First-principles data

| Formula | Space group | Case | Functional | Remark | Result | experiment |
|---|---|---|---|---|---|---|
| CdI2-type hafnium disulfide | - | - | PBE+D3(BJ) | - | volume 21.6 Å³/atom | - |
| La2CuSnO6 | No. 148 | - | SevenNet-l3i5 (machine-learned potential) | - | E_form -2.28 eV/atom | - |
| ReSSe | - | free-standing 2D crystal | PBE | - | mean density of states in a window of roughly ±0.2 eV centred on E_F 0.555 states/eV per atom | - |
| CdO (cadmium oxide) | No. 216 | - | PBE | - | volume 16.9 Å³/atom | CdO (Fm-3m): volume = 12.95 Å³/atom (diffraction) |
| AuNiPdSn | No. 156 | - | r²SCAN | doubtful: the k-mesh, or the interpolation on it, may be too coarse | mean density of states in a window of roughly ±0.2 eV centred on E_F 0.454 states/eV per atom | - |
| ZrTi3O8 | No. 6 | +1% [100] uniaxial strain | rigid-ion Morse (force field) | - | E_strain 0.080 meV atom⁻¹; σ (uniaxial, tension positive) 0.269 GPa | - |
| LaAlO3 (lanthanum aluminate) | No. 156 | - | SCAN | - | volume 13.3 Å³/atom | LaAlO3 (Pm-3m): volume = 11.11 Å³/atom (diffraction) |
| MgCdZnO3 | P3m1 | - | HSE06 | - | calculated electronic band gap 1.31 eV | - |
| In2Ge2O7 | Fd-3m | - | PBE | - | volume 11.0 Å³/atom | In2Ge2O7 (C2/m): volume = 12.73 Å³/atom (300 K, diffraction) |
| InAlO3 | No. 74 | - | PBEsol | - | crystal density 6.326 g/cm^3; mean nearest-neighbour (NN) spacing 1.938 Å; a 5.253 Å; unit cell dimension b 7.502 Å; cell length c 5.057 Å; avg. NN distance at the In site (12 neighbors) 2.628 Å | - |
| InGa2P3 | No. 21 | - | PBEsol | - | volume 21.8 Å³/atom | - |
| MgCd3O4 | No. 156 | - | HSE06@PBE | - | calculated electronic band gap 1.41 eV | - |
| YBiV2O8 | No. 82 | - | PBE | - | volume 12.7 Å³/atom | - |
| CaTiN2 | No. 187 | fixed SrTiN2 cell | LDA | doubtful | mean density of states in a window of roughly ±0.2 eV centred on E_F 0.071 states/eV per atom | - |
| wurtzite cadmium selenide | - | - | PBE | - | volume 29.6 Å³/atom | volume = 28.05 Å³/atom (diffraction) |
| ZrGa2-type TiAl2 | - | -2.4% [100] uniaxial strain | PW91 | - | mean density of states in a window of roughly ±0.2 eV centred on E_F 0.425 states/eV per atom | - |